First-principles data

When NV⁻ in 3C-SiC with cap Ge, 1.3% ¹³C and 3.3% ²⁹Si is calculated with r2SCAN broken-symmetry total energies, the zero-spin state above the triplet is 0.18 eV.
When neutral V_Ca in tetragonal Ca2Al6O11 in No. 136 (Ca-rich) is calculated with r²SCAN, the defect formation energy is 8.34 eV.
When tetragonal SrPd2As2 in No. 123 is calculated with r²SCAN, the volume is 20.2 Å³ per atom.
We ran r²SCAN on an orthorhombic AcNiGe2(130) slab in No. 63 (no spin) and found that its surface energy is 0.87 J/m².
As measured, YRh (Pm-3m) has a volume of 19.77 Å³/atom (diffraction). When B2 YRh is calculated with r2SCAN+rVV10, the volume is 19.7 Å³ per atom.
When tetragonal KBePS4 in No. 82 is calculated with r2SCAN+rVV10, the volume is 22.9 Å³ per atom.
We ran the study of doping limits (r2SCAN, against HSE06's band edges) on low-pressure magnesium boronitride and found that its n-type doping limit below the conduction-band bottom is -1.20 eV and its p-type doping limit above the valence-band top is 0.42 eV.
When the (21-31) surface of Chevrel-phase YMo6S8 in R-3 is calculated with r²SCAN (remark: perhaps lowered by a distortion), the surface energy is 0.67 J/m².